First-principles data

With HSE06+D3, we obtain for KPd₃O₅ (Cm) a highest magnetic moment on any atom of 0.39 Bohr magnetons and a magnetization of 0.00 T.
Calculations on LaCoB (P4/nmm) with r²SCAN+rVV10 yield a highest magnetic moment on any atom of 0.08 Bohr magnetons, a magnetization of 0.09 T, a modulus of the electron spin polarization P(EF) of 3 % and a magnetic energy difference ΔE = E_other − EFM (lowest-energy other order) of 19 meV per magnetic atom.
With r²SCAN, we obtain for LaGd₂Au₂In (P3̄m1) a highest magnetic moment on any atom of 7.15 Bohr magnetons, a magnetization of 0.00 T, a modulus of the electron spin polarization P(EF) of 0.0 % and a magnetic energy difference ΔE = E_other − EFM (lowest-energy other order) of -21 meV per magnetic atom.
Calculations on U₂Ni₂Bi (P4/mbm) with r²SCAN yield a highest magnetic moment on any atom of 2.17 Bohr magnetons, a magnetization of 0.00 T, a modulus of the electron spin polarization P(EF) of 0.0 % and a magnetic energy difference ΔE = E_other − EFM (lowest-energy other order) of -13 meV per magnetic atom.
With r²SCAN+U, we obtain for SrNiRuO6 (P312) a highest magnetic moment on any atom of 0.96 Bohr magnetons, a magnetization of 0.20 T and a magnetic energy difference ΔE = E_other − EFM (lowest-energy other order) of 8 meV per magnetic atom.
Calculations on Ni₅CuTe₂ (I4/mmm) with GGA-PBE yield a highest magnetic moment on any atom of 0.10 Bohr magnetons, a magnetization of 0.04 T, a modulus of the electron spin polarization P(EF) of 13 % and a magnetic energy difference ΔE = E_other − EFM (lowest-energy other order) of 0.0 meV per magnetic atom.
With GGA-PBE, we obtain for TaFeB (P-62m) a highest magnetic moment on any atom of 0.90 Bohr magnetons, a magnetization of 0.07 T, a modulus of the electron spin polarization P(EF) of 6 % and a magnetic energy difference ΔE = E_other − EFM (lowest-energy other order) of -10 meV per magnetic atom.
Calculations on LaCrOsO₆ (P3̄1c) with r²SCAN+rVV10 (remark: the magnetic order is undecided) yield a highest magnetic moment on any atom of 2.16 Bohr magnetons, a magnetization of 0.50 T, a modulus of the electron spin polarization P(EF) of 100 % and a magnetic energy difference ΔE = E_other − EFM (lowest-energy other order) of 1.2 meV per magnetic atom.
Calculations on RbK₂FeO₅ (I4/mcm) with r²SCAN yield a highest magnetic moment on any atom of 1.28 Bohr magnetons, a magnetization of 0.07 T and a magnetic energy difference ΔE = E_other − EFM (lowest-energy other order) of -8 meV per magnetic atom.
Calculations on MnBO₃ (C2/c) with r²SCAN+U yield a highest magnetic moment on any atom of 3.42 Bohr magnetons, a magnetization of 1.02 T and a magnetic energy difference ΔE = E_other − EFM (lowest-energy other order) of 9 meV per magnetic atom.
With r²SCAN+U+rVV10, we obtain for Mn₁₂F₂₃ (Pmm2) (remark: the magnetic order is undecided) a highest magnetic moment on any atom of 4.25 Bohr magnetons, a magnetization of 0.00 T and a magnetic energy difference ΔE = E_other − EFM (lowest-energy other order) of -13 meV per magnetic atom.
With r²SCAN, we obtain for SnReF₆ (R3̄) a highest magnetic moment on any atom of 1.48 Bohr magnetons, a magnetization of 0.00 T and a magnetic energy difference ΔE = E_other − EFM (lowest-energy other order) of -1.3 meV per magnetic atom.
With r²SCAN, we obtain for SrMnIrO₆ (P312) a highest magnetic moment on any atom of 2.41 Bohr magnetons and a magnetization of 0.00 T.
With GGA-PBE, we obtain for Mn₃F₈ (P1̄) a highest magnetic moment on any atom of 3.89 Bohr magnetons, a magnetization of 0.38 T and a magnetic energy difference ΔE = E_other − EFM (lowest-energy other order) of -6 meV per magnetic atom.
Calculations on BaLuCuFeO₅ (P4mm) with r²SCAN+U yield a highest magnetic moment on any atom of 3.72 Bohr magnetons, a magnetization of 0.00 T and a magnetic energy difference ΔE = E_other − EFM (lowest-energy other order) of -122 meV per magnetic atom.
Calculations on Cd₄MnSe₅ (I4̄) with r²SCAN+rVV10 yield a highest magnetic moment on any atom of 4.29 Bohr magnetons, a magnetization of 0.00 T and a magnetic energy difference ΔE = E_other − EFM (lowest-energy other order) of -4 meV per magnetic atom.
In experiments on Ni2MnGa (14M martensite), the saturation magnetisation is 0.603 T (nominal composition). In experiments on Ni2MnGa (L2_1, Fm-3m), the ordered moment is 2.74 μB (for Mn, extrapolated to 0 K, polarised neutron scattering). With r²SCAN, we obtain for Ni2MnGa (I4/mmm) a highest magnetic moment on any atom of 3.62 Bohr magnetons, a magnetization of 1.15 T, a modulus of the electron spin polarization P(EF) of 2 % and a magnetic energy difference ΔE = E_other − EFM (lowest-energy other order) of 32 meV per magnetic atom.
Calculations on EuCl₂ (Pnma) with r²SCAN+rVV10 yield a highest magnetic moment on any atom of 6.87 Bohr magnetons, a magnetization of 1.11 T and a magnetic energy difference ΔE = E_other − EFM (lowest-energy other order) of 1 meV per magnetic atom.
Measurements on CoS2 (cubic pyrite, Pa-3) find a saturation moment per atom of 0.3 μB. Measurements on CoS2 (pyrite, Pa-3) find an ordered moment of 0.9 μB (for Co, 2 K). Calculations on marcasite CoS₂ with r²SCAN yield a highest magnetic moment on any atom of 1.06 Bohr magnetons, a magnetization of 0.27 T, a modulus of the electron spin polarization P(EF) of 100 % and a magnetic energy difference ΔE = E_other − EFM (lowest-energy other order) of 41.2 meV per magnetic atom.
With r²SCAN+U+rVV10, we obtain for Rb₂LiWCl₆ (P4/mmm) a highest magnetic moment on any atom of 1.86 Bohr magnetons, a magnetization of 0.00 T and a magnetic energy difference ΔE = E_other − EFM (lowest-energy other order) of -94 meV per magnetic atom.
With r²SCAN, we obtain for GdAl₂C₂ (P3̄m1) a highest magnetic moment on any atom of 7.07 Bohr magnetons, a magnetization of 1.31 T, a modulus of the electron spin polarization P(EF) of 18 % and a magnetic energy difference ΔE = E_other − EFM (lowest-energy other order) of 1 meV per magnetic atom.
With GGA-PBE, we obtain for GdOI (Pmmn) a highest magnetic moment on any atom of 6.79 Bohr magnetons, a magnetization of 0.00 T and a magnetic energy difference ΔE = E_other − EFM (lowest-energy other order) of -8 meV per magnetic atom.
Calculations on La₄Fe₃O₁₂ (P1̄) with r²SCAN yield a highest magnetic moment on any atom of 3.18 Bohr magnetons, a magnetization of 0.00 T and a magnetic energy difference ΔE = E_other − EFM (lowest-energy other order) of -20 meV per magnetic atom.
With r²SCAN, we obtain for Ti₄CoC₃ (P6₃/mmc) a highest magnetic moment on any atom of 1.40 Bohr magnetons, a magnetization of 0.10 T, a modulus of the electron spin polarization P(EF) of 17 % and a magnetic energy difference ΔE = E_other − EFM (lowest-energy other order) of 7 meV per magnetic atom.
With GGA-PBE, we obtain for GdPt₄Si₂ (Cmmm) a highest magnetic moment on any atom of 6.97 Bohr magnetons, a magnetization of 0.00 T, a modulus of the electron spin polarization P(EF) of 0.0 % and a magnetic energy difference ΔE = E_other − EFM (lowest-energy other order) of -1 meV per magnetic atom.
Calculations on CrZnSbTe (R3m) with r²SCAN (remark: the magnetic order is undecided) yield a highest magnetic moment on any atom of 3.31 Bohr magnetons, a magnetization of 0.00 T, a modulus of the electron spin polarization P(EF) of 0.0 % and a magnetic energy difference ΔE = E_other − EFM (lowest-energy other order) of -1 meV per magnetic atom.
Calculations on LuCo₄P₃ (P4/mmm) with r²SCAN (remark: the magnetic order is undecided) yield a highest magnetic moment on any atom of 0.08 Bohr magnetons, a magnetization of 0.03 T, a modulus of the electron spin polarization P(EF) of 15 % and a magnetic energy difference ΔE = E_other − EFM (lowest-energy other order) of 0.0 meV per magnetic atom.
Calculations on KAgCoTe₂ (Cccm) with r²SCAN+rVV10 yield a highest magnetic moment on any atom of 2.19 Bohr magnetons, a magnetization of 0.00 T and a magnetic energy difference ΔE = E_other − EFM (lowest-energy other order) of -145 meV per magnetic atom.
With r²SCAN+U, we obtain for K₂MnCl₅ (P4/mmm) a highest magnetic moment on any atom of 3.76 Bohr magnetons, a magnetization of 0.00 T and a magnetic energy difference ΔE = E_other − EFM (lowest-energy other order) of -59 meV per magnetic atom.
With r²SCAN+U, we obtain for Li₃CrO₄ (I4̄2m) a highest magnetic moment on any atom of 0.79 Bohr magnetons, a magnetization of 0.14 T and a magnetic energy difference ΔE = E_other − EFM (lowest-energy other order) of 1 meV per magnetic atom.
Calculations on YCu₂O₄ (I4₁/a) with r²SCAN yield a highest magnetic moment on any atom of 0.57 Bohr magnetons.
Calculations on CsTiBr₃ (P6₃/mmc) with r²SCAN yield a highest magnetic moment on any atom of 1.48 Bohr magnetons, a magnetization of 0.00 T and a magnetic energy difference ΔE = E_other − EFM (lowest-energy other order) of -129 meV per magnetic atom.